Calculated properties

DFT-PBEsol gives ScPb<sub>2</sub>TaSe<sub>6</sub> [Fm-3m, no. 225] a volume of 26 Å^3/atom.
rVV10 gives WRe<sub>3</sub>S<sub>4</sub>Te<sub>4</sub> [P3m1, no. 156] a DOS within ~0.4 eV of E<sub>F</sub> of 0.586 states/eV per atom.
DFT-PBE gives ZrSiO4 [P-4m2] a heat of formation of -2.5 eV/atom. In the lab, ZrSiO4 (phase not stated) shows a formation enthalpy of -3.4959 eV/atom (298 K).
GW (G₀W₀@PBE) gives HgZnS<sub>2</sub> [P3m1, no. 156] (+1% biaxial strain in the (10-10) plane) a calculated band gap of 1.0 eV.
SevenNet-l3i5 (machine-learned potential) predicts that IrPt<sub>2</sub>NiAl<sub>4</sub> [Pmm2, no. 25] has a lowest optical phonon frequency at Γ (imaginary shown as negative) of -25.17 1/cm.
DFT-HSE06 gives a sheet of SnSSe a calculated minimum direct band gap of 1.949 eV.
DFT-r2SCAN predicts that A15 Ta3Au [Pm-3n] (+3% biaxial strain in the (110) plane) has a calculated band gap of 0.0 eV. Experiment gives unstrained Ta3Au (A15, Pm-3n) a band gap of 0 eV (a metal, no gap).
DFT-PBEsol predicts that Pt<sub>3</sub>Au [Pm-3m, no. 221] (on the lattice of Fe3Au) has a B<sub>0</sub> of 663 GPa.
SevenNet-l3i5 (machine-learned potential) predicts that K<sub>2</sub>OsCl<sub>5</sub>Br [I4mm, no. 107] has a lowest optical phonon frequency at Γ (imaginary shown as negative) of -30.41 1/cm.
DFT (LDA) predicts that nichromite (nickel chromite) (-0.75% uniaxial strain along [001]) has a DOS within ~0.4 eV of E<sub>F</sub> of 0.602 states/eV per atom, a degree of spin polarisation around E<sub>F</sub> of 85.72 % and a largest atomic spin magnetic moment of 2.538 μB. In the lab, unstrained NiCr2O4 (Fddd) shows an ordered moment of 1.83 μB (for Ni, 2 K, neutron powder diffraction).
DFT (LDA) gives In<sub>2</sub>AlPAs<sub>2</sub> [I-4m2, no. 119] a B<sub>0</sub> of 68 GPa.
PET-OMAD-S (machine-learned potential) gives Ag<sub>6</sub>InSn [P4/mmm, no. 123] a Hill shear modulus of 20.97 GPa, a VRH Young's modulus of 58.94 GPa, an elastic stiffness coefficient c<sub>11</sub> of 120.1 GPa, an elastic stiffness coefficient c<sub>12</sub> of 95.00 GPa, an elastic stiffness coefficient c<sub>13</sub> of 96.12 GPa and an elastic stiffness coefficient c<sub>33</sub> of 120.0 GPa.
DFT-PBEsol gives Rb2TaNbO6 [Fm-3m] a calculated band gap of 1.7 eV.
SevenNet-l3i5 (machine-learned potential) gives AgCuIn [Imm2, no. 44] (at 3 GPa) a volume of 17 Å^3/atom.
DFT-r2SCAN predicts that Nb<sub>3</sub>AsP<sub>2</sub> [C2, no. 5] (+0.8% biaxial strain in the (100) plane) has a strain energy of 2.265 meV per atom and a mean in-plane stress (negative in compression) of 2.684 GPa.
DFT-r2SCAN gives W2Se3Te [P3m1] (+1% biaxial strain in the (0001) plane, other dimensions held) a m<sub>h</sub>* (harmonic average over directions) of 0.925 m_e.
r²SCAN+D3(BJ) predicts that ZrSnS3Se [P3m1] (-0.75% biaxial strain in the (0001) plane) has a lattice constant a of 3.667 angstrom, a lattice parameter c of 12.07 angstrom, a ρ<sub>calc</sub> of 4.547 g cm⁻³, a mean nearest-neighbor separation of 2.581 angstrom, a shortest Sn–neighbor distance in the first coordination shell of 2.570 angstrom and a distance from tin to the furthest atom in its first coordination sphere of 2.572 angstrom.
DFT-PBEsol gives YGa<sub>3</sub>N<sub>4</sub> [Pmmm, no. 47] a heat of formation of -0.5 eV/atom.
DFT-PBE gives potassium hexabromoselenate (K<sub>2</sub>SeBr<sub>6</sub>) [Fm-3m, no. 225] (+0.5% uniaxial strain along [110]) a strain energy of 0.024 meV per atom and a tension-positive uniaxial stress of 0.069 GPa.
DFT-PBEsol gives GaAl<sub>2</sub>As<sub>3</sub> [I-4m2, no. 119] (+2% uniaxial strain along [001]) an electron effective mass m* of 0.08 m_e.
DFT-HSE06 gives TaNbO<sub>5</sub> [P2/m, no. 10] a calculated band gap of 3.1 eV.
TPSS gives Al<sub>2</sub>SbP [R-3m, no. 166] (remark: doubtful: it includes the strain energy of another functional's geometry) a heat of formation of -0.1 eV/atom.
PET-MAD-S 1.6 (machine-learned potential) predicts that Na6SbBi [P-6m2] has a heat of formation of -0.5 eV/atom.
DFT-PBE gives HfC [P63mc] (remark: doubtful) a static k value of 21.